DFT results

According to DFT-PBEsol, Sc₆As₂PSb₃ (space group C2/m, monoclinic) has a mean atomic volume of 22 Å³ per atom.

At the PET-MAD-S 1.6 (machine-learned potential) level, the La-Y-Ag compound La₅YAg₄ (space group P4/mmm, tetragonal) shows a mean atomic volume of 29 Å³ per atom.

At the DFT-r2SCAN level, In₃RhIr₂TiZr₂ (space group Amm2, orthorhombic) shows a mean atomic volume of 18 Å³ per atom.

According to DFT-PBEsol, the Pt-Cu-Al compound PtCu₂Al (space group F-43m, cubic) has a mean atomic volume of 13 Å³ per atom.

According to DFT-r2SCAN, InAg₂CuP₂O₈ (space group C2/m, monoclinic) has a mean atomic volume of 12 Å³ per atom.

According to DFT-r2SCAN, Cu₂B₂S₂TeSe (space group C2, monoclinic) has a mean atomic volume of 16 Å³ per atom.

Experimentally, IrTi (P4/mmm) has a volume of 15.21 Å³/atom (diffraction). According to DFT-r2SCAN, L10 IrTi has a mean atomic volume of 15 Å³ per atom.

According to r2SCAN+rVV10, the Sc-Co-Cu compound Sc₄Co₂Cu (space group R-3m, rhombohedral) has a mean atomic volume of 17 Å³ per atom.